Computed values

r²SCAN+rVV10 run on wurtzite BAs (space group P63mc) finished: average volume per atom = 13.6 Å3/atom [measured: BAs (F-43m): volume = 13.63 Å³/atom (diffraction)]
r²SCAN+rVV10 run on LiHgAsS4 (space group I-4) finished: average volume per atom = 23.9 Å3/atom
DFT-LDA run on Pd2Be3B (space group R-3m) finished: average volume per atom = 9.2 Å3/atom
r2SCAN meta-GGA run on Mo2TcSi (space group P4_2/mmc) finished: average volume per atom = 14.3 Å3/atom
r2SCAN meta-GGA run on LuCuMgTe3 (space group R3m) finished: average volume per atom = 29.5 Å3/atom
PBE0 run on potassium hexafluoroosmate(V) (space group R-3) finished: average volume per atom = 16.1 Å3/atom [measured: volume = 15.14 Å³/atom (diffraction)]
r2SCAN meta-GGA run on IrPd2Ag (space group P4/mmm) finished: average volume per atom = 15.3 Å3/atom
r2SCAN meta-GGA run on Ti8N7 (space group Fmmm) finished: average volume per atom = 10.1 Å3/atom
r2SCAN meta-GGA run on NaW3O8 (space group Amm2) finished: average volume per atom = 12.2 Å3/atom
r²SCAN+U run on Ba10HgPtV6O24 (space group P3) finished: average volume per atom = 18.2 Å3/atom
r2SCAN meta-GGA run on RaSn3 (space group P6_3/mmc) finished: average volume per atom = 34.2 Å3/atom
r2SCAN meta-GGA run on SrMgZn2O4 (space group Cm) finished: average volume per atom = 13.7 Å3/atom
r²SCAN+rVV10 run on CsKSn2O3 (space group R-3m) finished: average volume per atom = 23.6 Å3/atom
r2SCAN meta-GGA run on Sc2ReCu (space group Fm-3m) finished: average volume per atom = 16.8 Å3/atom
HSE06 hybrid DFT run on CsYTe2 (space group R-3m) finished: average volume per atom = 39.7 Å3/atom
vdW-DF-cx run on ScSbO3 (space group R-3) finished: average volume per atom = 16.0 Å3/atom